Calculated properties

With r2SCAN+U, we obtain for hexagonal FeCuO2 a V/N of 11.4 Å^3/atom. Experiment gives FeCuO2 (P63/mmc) a volume of 11.42 Å³/atom (diffraction).

Calculations on Hf2BP [P63/mmc] with DFT-r2SCAN yield a V/N of 16.1 Å^3/atom.

With DFT-r2SCAN, we obtain for Mn4Mo3P4 [Amm2] a V/N of 13.9 Å^3/atom.

With DFT-r2SCAN, we obtain for AlPO4 [I-4] a V/N of 15.3 Å^3/atom. Measurements on it find a volume of 12.94 Å³/atom (diffraction).